First-principles data

crystal & space group & system & theory & remark & result & experiment \\
\hline
LiSmPd₂P₂ & P3̄m1 & - & r2SCAN+SOC & - & density of states within about 0.2 eV of the Fermi energy 1.008 states/eV per atom; highest spin magnetic moment among all atomic sites 5.154 μ_B; maximum magnitude of the site-projected orbital moment 0.424 μ_B & - \\
V₅Al₂C₃ & R3̄m & - & optPBE-vdW & - & theoretical bandgap 0.00 eV & - \\
CsSn₂Br₅ & I4/mcm & +1.5% uniaxial strain along [110] & CHGNet 0.3.0 (machine-learned potential) & - & volume per atom 38.7 A^3/atom & unstrained CsSn2Br5 (I4/mcm): volume = 34.36 Å³/atom (diffraction) \\
Hg₄P₂BrCl & I4̄ & - & r2SCAN & - & volume per atom 29.9 A^3/atom & - \\
NiAg₂CuO₄ & P2/m & +1% biaxial strain in the (001) plane & PBEsol & - & density of states within about 0.2 eV of the Fermi energy 0.550 states/eV per atom; spin polarisation in the vicinity of the Fermi level -20.03 %; highest spin magnetic moment among all atomic sites 0.445 μ_B & - \\
HgInTeI & P3m1 & +1.6% biaxial strain in the (0001) plane & r2SCAN+D3(BJ) & - & volume per atom 37.4 A^3/atom & - \\
Ga₄AlN₂Sb₃ & R3m & - & AM05 & doubtful: it includes the strain energy of another functional's geometry & E_f 0.14 eV/atom & - \\
HfTiSn₄Al₆ & I4̄2m & on the lattice of HfTiGa4Al6 & r2SCAN & - & mean NN distance 2.624 Å; mean distance d_avg of the 9 nearest atoms from the Sn site 2.826 Å & - \\
NaYbF₃ & Pm3̄m & - & PBEsol & 4f levels left out & median optical transition energy 13.27 eV; density of states within about 0.2 eV of the Fermi energy 4.014 states/eV per atom & - \\
MgZrPdHg & F4̄3m & - & r2SCAN & - & density of states within about 0.2 eV of the Fermi energy 0.505 states/eV per atom; Fermi-surface average of vF 5.398 10⁵ m/s; arithmetic mean of the Voigt and Reuss shear moduli 31.93 GPa; Young's modulus E in the Hill approximation 87.63 GPa; c11 137.8 GPa; c12 102.3 GPa & - \\
ScTaS₄ & P2/m & +2.4% biaxial strain in the (100) plane & HISS+SOC & - & theoretical bandgap 1.28 eV & - \\
Hf₂ZrTiO₈ & Pm & +3% uniaxial strain along [001] & HSE06 & - & theoretical bandgap 5.11 eV & - \\
SnPbCd₂Br₄I₄ & P1̄ & - & r2SCAN+rVV10 & - & volume per atom 35.4 A^3/atom & - \\
MgCd₄S₄Te & R3m & +2.4% uniaxial strain along [0001] & r2SCAN & - & energy relative to the unstrained structure 3.115 meV atom⁻¹; uniaxial stress σ (positive in tension) 1.596 GPa & - \\
TaCu & Pm-3m & - & r2SCAN & doubtful & Fermi-surface average of vF 3.352 10⁵ m/s & - \\
CrMg₂AuN & P4/mmm & - & LDA & not the ground state & net spin moment 0.47 μ_B/atom & - \\